DFT results

r2SCAN meta-GGA predicts that CaCoOS (Cmc2_1, orthorhombic) (+3% shear strain between [010] and [100]) has a magnetization M of 0.0 μB per atom.
r2SCAN meta-GGA predicts that RbYTe2 (P-3m1) has a harmonic mean of the directional hole effective masses of 0.374 m_e.
DFT (PBEsol) gives Sr4ZrPb3O12 (P-1, triclinic) (+0.8% biaxial strain in the (010) plane) a lowest ω_opt(Γ) (< 0 if imaginary) of 65.91 cm-1, a mean clamped-ion dielectric constant of 5.764 and an orientationally averaged refractive index in the long-wavelength limit of 2.401.
SevenNet-0 (machine-learned potential) gives Si4C3Ge (Pmm2, orthorhombic) a lowest ω_opt(Γ) (< 0 if imaginary) of 113.5 cm-1.
r2SCAN meta-GGA gives Hf4PtZn (P4/mmm) a ρ0λ along c of 19.73 10⁻¹⁶ Ω m².
DFT (PBEsol) gives La2NiP2 (I4/mmm, tetragonal) (-1.5% biaxial strain in the (100) plane) a calculated energy gap of 0.0 eV.
WC predicts that SnPbTe2 (P4/mmm, tetragonal) has an enthalpy of mixing ΔH_mix from the Fm-3m end members PbTe and SnTe of 5.876 meV per atom.
DFT-LDA gives NiRhF6 (R-3, rhombohedral) (+2.4% biaxial strain in the (0001) plane, other dimensions held) a magnetization M of 0.3 μB per atom.
MS-B86bl predicts that InGaY4Sb6 (Cm, monoclinic) (remark: doubtful: it includes the strain energy of another functional's geometry) has an E_form of -0.5 eV per atom.
r2SCAN meta-GGA gives wurtzite AlP (P63mc) an average lattice thermal conductivity at 300 K of 98.74 W m-1 K-1, a lattice thermal conductivity κ⊥ (normal to c) at 300 K of 101.6 W m-1 K-1, a κL,c(300 K) of 93.10 W m-1 K-1 and a Tr(κL)/3 at 300 K with zero isotopic mass variance of 98.74 W m-1 K-1. As measured, AlP (F-43m) has a thermal conductivity of 0.9 W/(cm K) (300 K). As measured, AlP (cubic, F-43m) has a thermal conductivity of 92 W/(m K). As measured, AlP (zincblende, F-43m) has a thermal conductivity of 90 W/(m K) (298 K).
HSE06 hybrid DFT gives BaAgZnIn (R3m, rhombohedral) (remark: without LO-TO splitting) a highest phonon wavenumber at q = 0 (without LO–TO splitting) of 152 cm-1.
r²SCAN+D3(BJ) gives Lu2O2Te (P-3m1, trigonal) an effective mass of electrons of 0.36 m_e.
DFT-LDA predicts that β-BaZrP2O8 has a lowest ω_opt(Γ) (< 0 if imaginary) of -45.20 cm-1.
r²SCAN+D3(BJ) predicts that laitakarite (Bi4Se2S) (at 4.5 GPa) has a near-Fermi-level density of states (DOS, window half-width ≈ 0.2 eV) of 0.074 states/eV per atom.
HSE06+D3 predicts that Mg2Al2Se5 (P-3m1) has a volume per atom of 23 Å^3/atom.
PET-MAD-S 1.6 (machine-learned potential) gives AlSb (P6_3/mmc, hexagonal) an E_form of 0.0 eV per atom. Measurements on AlSb (F-43m) find a formation enthalpy of -50.4 kJ/mol (298 K).
DFT (PBEsol) gives NaGeAs (P6_3mc, hexagonal) a lowest ω_opt(Γ) (< 0 if imaginary) of 40.30 cm-1.
LDA (VWN) predicts that Fe2Si (P-3m1, trigonal) (+2.25% shear strain between [0001] and [11-20]) has a near-Fermi-level density of states (DOS, window half-width ≈ 0.2 eV) of 0.653 states/eV per atom, a spin polarization ratio near the Fermi energy of 39.74 % and a maximum local spin moment of 2.435 μB.
GAM gives PdNiSi (P4_2/mmc, tetragonal) a bulk modulus of 162 GPa.
r2SCAN meta-GGA gives MgCd2O3 (P-3m1, trigonal) (-1.5% biaxial strain in the (0001) plane) a strain energy per atom of 4.640 meV per atom and a mean in-plane stress (negative in compression) of -4.033 GPa.
MACE-MPA-0 (machine-learned potential) gives SrIr3B2 (P6/mmm, hexagonal) an E_form of -0.5 eV per atom.
DFT (PBEsol) predicts that Hf2TiZr6Ag3 (Cmmm, orthorhombic) has an E_form of -0.1 eV per atom.
revTPSS gives MnZn3Se4 (P-43m) a magnetization M of 0.6 μB per atom.
HISS predicts that Cu2ZnSnSe4 (I-42m) (-1.6% uniaxial strain along [110]) has a volume per atom of 23 Å^3/atom. Measurements on unstrained Cu2ZnSnSe4 (I-42m) find a volume of 22.93 Å³/atom (diffraction).
r2SCAN meta-GGA gives LaC (I-43m, cubic) a ρ of 4.251 g/cm³, an average nearest-neighbor distance of 2.351 Å, a cell parameter a of 7.784 Å and an avg. NN distance at the C site (4 neighbors) of 2.492 Å.
PET-MAD-S 1.6+D3(BJ) (machine-learned potential) predicts that BeZn3SeTe3 (Pmm2, orthorhombic) has an E_form of -0.6 eV per atom.
r2SCAN meta-GGA gives SrAuGa2Sn (Imm2, orthorhombic) a near-Fermi-level density of states (DOS, window half-width ≈ 0.2 eV) of 0.277 states/eV per atom, a Drude ħω_p (rms average over x, y and z) of 4.673 eV and a directionally averaged resistivity–mean free path product of 19.34 10⁻¹⁶ Ω m².
PBEsol+DMFT predicts that SrMo2O4 (I4_1/amd, tetragonal) (remark: doubtful: the run may have ended in a false, metastable or unconverged electronic or spin state) has a largest persistent d-electron local moment in the paramagnet of 2.326 μB and a maximum instantaneous local moment of a d shell of 2.619 μB.
r²SCAN+rVV10 gives Ti2SSe3 (P-1, triclinic) a lowest ω_opt(Γ) (< 0 if imaginary) of 54.30 cm-1.
PET-OMat-S (machine-learned potential) predicts that MoAgZn2 (P4/mmm, tetragonal) has an E_form of 0.0 eV per atom.
PET-MAD-S 1.6 (machine-learned potential) gives Cd2GeSiBi4 (I-4, tetragonal) a GH of 16.88 GPa, a Hill-averaged Young's modulus of 44.47 GPa, an elastic tensor component C11 of 55.74 GPa, an elastic tensor component C12 of 34.53 GPa, an elastic tensor component C13 of 32.59 GPa and an elastic tensor component C33 of 54.90 GPa.
HISS gives Ag2CuSbTe4 (I-42m, tetragonal) a volume per atom of 31 Å^3/atom.